Computed values

Compound  Symmetry  System  Functional  Result  measured
VW3  Immm  -2.4% biaxial strain in the (010) plane  r²SCAN  density of states within about 0.2 eV of the Fermi level 0.387 states/eV per atom; mean Fermi velocity 7.292 10⁵ m/s; energy relative to the unstrained cell 28.11 meV/atom; mean in-plane stress, positive in tension -12.37 GPa  -
2H-LiTaS₂  P6₃/mmc  -  SevenNet-0 (machine-learned potential)  volume 15.9 Å³ per atom  -
fcc Rh  -  uniaxial strain ∥ [111]: +1.2%  GGA-PBEsol  volume 13.6 Å³ per atom  unstrained Rh (Fm-3m): volume 13.75 Å³/atom (diffraction)
tetragonal Hf₆RuRh  I4/mmm  -  PET-OMat-S (machine-learned potential)  formation energy -0.39 eV per atom  -